trigonal VWTaC3 [#156] by PET-OMAD-S (machine-learned potential) -> atomic volume 10.0 Å^3/atom
trigonal In3AlAs2Sb2 [#156] by PET-MAD-S 1.6 (machine-learned potential) -> atomic volume 30.1 Å^3/atom
monoclinic Mg4MnCd3S4Te4 [#8] by DFT-PBEsol -> atomic volume 27.7 Å^3/atom
rhombohedral B4P2AsSb [#160] by DFT-r2SCAN -> atomic volume 13.7 Å^3/atom
TiPt3S3Te5 [Cm] by r²SCAN+D3(BJ) -> atomic volume 23.5 Å^3/atom
orthorhombic Ca3PClIBr [#47] by WC -> atomic volume 28.8 Å^3/atom
cubic Ti2MoCu [#225] by PET-OMAD-S (machine-learned potential) -> atomic volume 14.5 Å^3/atom
AgGeSiP3 [P1] by optPBE-vdW -> atomic volume 20.9 Å^3/atom
hexagonal MgLaRu [#189] by DFT-PBEsol -> atomic volume 21.3 Å^3/atom
monoclinic lanthanum disilicate (La2Si2O7) [#12] by DFT-PBEsol -> atomic volume 14.5 Å^3/atom; vs observed: La2Si2O7 (P-1): volume 13.17 Å³/atom (diffraction)
triclinic Y2Se3S [#1] by SevenNet-0+D3(BJ) (machine-learned potential) -> atomic volume 25.1 Å^3/atom
tetragonal In2Al8N8SbAs [#81] by DFT-HSE06 -> atomic volume 13.6 Å^3/atom